Compound & Symmetry & System & Method & Remark & Volume [A^3/atom] & experiment \\
\hline
cubic RhAl & P213, No. 198 & - & BEEF-vdW & - & 14 & - \\
tetragonal Rh4Ni2In2BC & I4/mmm, No. 139 & - & PBEsol & - & 13 & - \\
hexagonal YScCS & P63mc, No. 186 & - & OFR2 & - & 17 & - \\
tetragonal La2Ni3MnSn4 & P-4m2, No. 115 & - & PET-OMat-S (machine-learned potential) & not the ground state & 21 & - \\
hexagonal MoGe2 & P6222, No. 180 & -0.75% biaxial strain in the (0001) plane & r2SCAN & - & 15 & unstrained MoGe2 (Pnma): volume = 15.65 Å³/atom (diffraction) \\
Ta2NbGe2 & P4/mbm & - & r²SCAN+SOC & - & 17 & - \\
tetragonal Bi2O2Te & I4/mmm, No. 139 & +2.4% biaxial strain in the (100) plane & PBEsol & - & 20 & - \\
monoclinic TaNb2Al12 & Cm, No. 8 & - & PET-OMat-S (machine-learned potential) & - & 17 & - \\
Pd2Si & P-62m & -3% biaxial strain in the (11-20) plane & PBEsol & - & 14 & unstrained Pd2Si (P-62m): volume = 13.94 Å³/atom (diffraction) \\
Ni3Fe2Co & Amm2 & - & PET-OMat-S (machine-learned potential) & - & 11 & - \\
tetragonal Ni2B & I4/mcm, No. 140 & +0.5% uniaxial strain along [001] & r2SCAN & - & 9 & unstrained Ni2B (I4/mcm): volume = 8.82 Å³/atom (diffraction) \\
cubic Rb2InBiI6 & Fm-3m, No. 225 & - & WC & - & 47 & - \\
monoclinic Y5HfN6 & C2/m, No. 12 & at 15 GPa & MACE-MPA-0 (machine-learned potential) & - & 13 & - \\
trigonal In3Ag2Co2Sb3 & P3m1, No. 156 & -1.2% uniaxial strain along [1-100] & r2SCAN & - & 21 & - \\
Mo4TeS7 & R3m & - & r²SCAN+rVV10 & - & 19 & - \\
orthorhombic CoPtPd2 & Pmmm, No. 47 & - & EAM (force field) & - & 14 & - \\